hexagonal BaSrMn2O6 (No. 187) / r2SCAN (remark: not the ground state) / electron effective mass 0.95 electron masses
B2 NiMn (Pm-3m), +1.5% shear strain between [001] and [110] / PBEsol / magnetic moment 2.16 μB per atom
Ba2SnTiO6 (P4/mmm), -1.6% biaxial strain in the (001) plane / PET-OMAD-S (machine-learned potential) / volume 13.0 Å³ per atom
rhombohedral La2LuAlO6 (No. 148) / r2SCAN (remark: doubtful: it includes the strain energy of another functional's geometry) / formation energy -3.69 eV per atom
monoclinic V2Se5 (No. 10), pressure: 3 GPa / r2SCAN / density of states within about 0.2 eV of the Fermi level 0.312 states/eV per atom / spin polarisation near the Fermi level 61.94 % / largest spin moment on one atom 1.461 μB
tetragonal CeLaFe2Pb2 (No. 99) / PBEsol (remark: doubtful) / volume 23.8 Å³ per atom
hexagonal CuO (No. 186) / r2SCAN / volume 11.1 Å³ per atom; vs observed: CuO (C2/c): volume 9.85 Å³/atom (diffraction)
LiNbO3 (Amm2) / r2SCAN / theoretical band gap 2.97 eV; vs observed: LiNbO3 (phase not stated): band gap 4.19 eV (6 K, indirect, optical absorption)
rhombohedral Ga7PAs6 (No. 146) / r2SCAN+D3(BJ) / volume 22.0 Å³ per atom
hexagonal MoSeTe (No. 187) / PW91 / theoretical band gap 0.57 eV
cubic C (No. 227) / MS2 / theoretical smallest direct gap 6.684 eV; vs observed: smallest direct gap 7.3 eV (diamond, 298 K)
Zr4SSe6Te (P3m1), -1% biaxial strain in the (0001) plane / LDA / density of states within about 0.4 eV of the Fermi level 0.197 states/eV per atom
monoclinic Ge4SSe3 (No. 6), (001) biaxial strain, ε = +1.2% / rev-vdW-DF2 / theoretical band gap 0.94 eV; vs observed: GeS0.25Se0.75 (alloy, Pnma): band gap 1.27 eV (nanostructure, diffuse reflectance)
tetragonal Tm2Co2Hg (No. 127) / PBE / volume 19.1 Å³ per atom
rhombohedral CuNbO3 (No. 167), (0001) biaxial strain, ε = -1% / PBE / volume 11.2 Å³ per atom; vs observed: unstrained CuNbO3 (C2/m): volume 13.54 Å³/atom (diffraction)
cubic BaV4Ag3O12 (No. 204) / PBE+U / volume 11.3 Å³ per atom